Calculated properties

Br<sub>2</sub>CdCl<sub>2</sub>I<sub>2</sub>IrRb (P1, No. 1) was studied in BEEF-vdW, where its cell volume per atom equals 36.6 Å³/atom. Within PBEsol, F<sub>6</sub>GaIn (R-3, No. 148) is found to have a cell volume per atom of 13.3 Å³/atom. Within PBEsol, CuIn<sub>5</sub>S<sub>4</sub>Se<sub>4</sub> (P-42m, No. 111) (remark: doubtful: the gap is so narrow that the bands may be inverted) is found to have a m<sub>e</sub>* of 0.07 m0. Within PBEsol, AlCoIrZr (F-43m, No. 216) is found to have a lowest Γ-point phonon frequency excluding acoustic modes (imaginary reported as negative) of 165.4 cm-1. MgSe<sub>3</sub>Te<sub>2</sub>Zn<sub>4</sub> (Cm, No. 8) (ε<sub>biax</sub> = +2% in the (001) plane) was studied in HSE12s, where its computed minimum direct energy gap equals 2.298 eV. Ba<sub>2</sub>NiZn (R3m, No. 160) was studied in r²SCAN+rVV10, where its E<sub>form</sub> equals -0.08 eV per atom. Within PBEsol, Cl<sub>6</sub>K<sub>2</sub>Si (Fm-3m, No. 225) is found to have a Poisson's ratio (Voigt–Reuss–Hill average) of 0.267, a longitudinal acoustic velocity (polycrystalline average) of 3.374 km s⁻¹, an aggregate shear-wave velocity V<sub>S</sub> of 1.902 km s⁻¹ and an elastic Debye temperature θ<sub>D</sub> of 216.7 K. Within PBEsol, AgPd<sub>2</sub>Pt<sub>2</sub>Sr (Imm2, No. 44) (remark: without LO-TO splitting) is found to have a highest phonon wavenumber at q = 0 (without LO–TO splitting) of 257 cm-1. Within r²SCAN, Ag<sub>2</sub>O<sub>2</sub>Pb (C2/c, No. 15) (ε<sub>biax</sub> = -1.2% in the (010) plane) (remark: without LO-TO splitting) is found to have a highest phonon wavenumber at q = 0 (without LO–TO splitting) of 494 cm-1. HfN<sub>4</sub>NbTa<sub>2</sub> (Pmm2, No. 25) was studied in PBEsol, where its lowest Γ-point phonon frequency excluding acoustic modes (imaginary reported as negative) equals 142.0 cm-1, its e-ph coupling constant equals 0.283 and its mean free path of electrons at room temperature equals 6.633 nm. F<sub>6</sub>NiZr (Fm-3m, No. 225) (ε<sub>biax</sub> = +1.5% in the (001) plane) was studied in PBEsol, where its cell volume per atom equals 16.2 Å³/atom. HfNiZn<sub>2</sub> (F-43m, No. 216) was studied in LDA, where its cell volume per atom equals 13.7 Å³/atom. Al<sub>3</sub>In<sub>4</sub>P<sub>7</sub> (R3m, No. 160) was studied in r²SCAN+D3(BJ)-ATM+SOC, where its cell volume per atom equals 23.2 Å³/atom. CdFr<sub>2</sub>I<sub>6</sub>Zn (P-3m1, No. 164) was studied in HSE06, where its computed energy gap equals 2.94 eV. Within PBEsol, Pb3ZnSeTe3 (Pm) (on the lattice of Hg3ZnSeTe3) (remark: without LO-TO splitting) is found to have a highest phonon wavenumber at q = 0 (without LO–TO splitting) of 213 cm-1. Within PBEsol, ordered CuInS$_{0.5}$TeSe$_{0.5}$ (P1) is found to have an E<sub>form</sub> of -0.33 eV per atom. Within PBEsol, CdSiSb2 (I-42d) is found to have a c<sub>33</sub> of 68.28 GPa, a c<sub>44</sub> of 32.63 GPa, a Poisson's ratio (Voigt–Reuss–Hill average) of 0.295, a longitudinal acoustic velocity (polycrystalline average) of 3.949 km s⁻¹, an aggregate shear-wave velocity V<sub>S</sub> of 2.128 km s⁻¹ and an elastic Debye temperature θ<sub>D</sub> of 228.3 K. Within r²SCAN+SOC, HfTaRh6 (P4/mmm) is found to have a cell volume per atom of 14.7 Å³/atom. Within r²SCAN, B<sub>4</sub>Ni (R-3m, No. 166) (ε<sub>biax</sub> = +1% in the (0001) plane) is found to have a lattice strain perpendicular to the (0001) planes of -0.581 %. S<sub>2</sub>Se<sub>4</sub>Sn<sub>2</sub>V (P3m1, No. 156) was studied in HSE06, where its density of states within about 0.2 eV of the Fermi energy equals 0.272 states/eV per atom, its spin polarization near E<sub>F</sub> equals 48.13 % and its largest atomic spin magnetic moment equals 1.856 Bohr magnetons. Within HISS, FeIr7 (Fm-3m) (remark: not the ground state) is found to have a spin polarization near E<sub>F</sub> of 6.05 % and a largest atomic spin magnetic moment of 3.799 Bohr magnetons. Al<sub>2</sub>LuSi<sub>2</sub> (P-3m1, No. 164) (ε<sub>biax</sub> = -1.6% in the (0001) plane) was studied in PBEsol+D3, where its cell volume per atom equals 18.2 Å³/atom. Measurements on Cs (Im-3m) find a volume of 110.45 Å³/atom (5 K, diffraction). Cs (R-3m, No. 166) was studied in PBEsol, where its cell volume per atom equals 109.1 Å³/atom. RuTi<sub>3</sub> (Fm-3m, No. 225) was studied in LAK (remark: doubtful: the cells may be in different spin or electronic states, so their differences needn't come from the stated change), where its density of states within about 0.2 eV of the Fermi energy equals 1.784 states/eV per atom and its ⟨v<sub>F</sub>⟩ equals 2.729 10⁵ m/s. Within r²SCAN, AcK<sub>2</sub>S<sub>4</sub>Sb (P2/m, No. 10) is found to have a lowest Γ-point phonon frequency excluding acoustic modes (imaginary reported as negative) of -114.9 cm-1, an average high-frequency dielectric constant of 5.665 and a long-wavelength index of refraction (isotropic average) of 2.380. Within r²SCAN, Mo4SnPb3O16 (R3) (remark: doubtful) is found to have a m<sub>h</sub>* (harmonic average over directions) of 4.394 m0. Within vdW-DF-cx, Hg<sub>5</sub>Mg<sub>2</sub>STe<sub>6</sub> (R3m, No. 160) (remark: doubtful: it includes the strain energy of another functional's geometry) is found to have an E<sub>form</sub> of -0.30 eV per atom. Within MACE-MPA-0 (machine-learned potential), CuIr<sub>2</sub>Mo (I4/mmm, No. 139) is found to have an E<sub>form</sub> of -0.12 eV per atom. PbSiO3 (Pm-3m) (-1.5% biaxial strain in the (001) plane) was studied in PBEsol (remark: without LO-TO splitting), where its highest phonon wavenumber at q = 0 (without LO–TO splitting) equals 596 cm-1. As measured, Ga2Se3 (phase not stated) has a formation enthalpy of -405.85 kJ/mol (298 K). Ga<sub>2</sub>Se<sub>3</sub> (I4<sub>1</sub>md, No. 109) was studied in r²SCAN+SOC, where its E<sub>form</sub> equals -0.69 eV per atom. AlFe<sub>4</sub>GaSn<sub>2</sub> (Pmmm, No. 47) was studied in MACE-MPA-0 (machine-learned potential) (remark: doubtful: it relaxed to a cell whose proportions differ from the given one's by over 8%), where its G<sub>VRH</sub> equals 41.38 GPa, its aggregate Young's modulus Y (VRH) equals 110.7 GPa, its Poisson's ratio (Voigt–Reuss–Hill average) equals 0.338, its longitudinal acoustic velocity (polycrystalline average) equals 4.552 km s⁻¹, its aggregate shear-wave velocity V<sub>S</sub> equals 2.252 km s⁻¹ and its elastic Debye temperature θ<sub>D</sub> equals 310.9 K. Within PET-OMat-S (machine-learned potential), Al<sub>4</sub>Ni<sub>2</sub>TaTi (Pmm2, No. 25) is found to have a bulk modulus B of 127 GPa.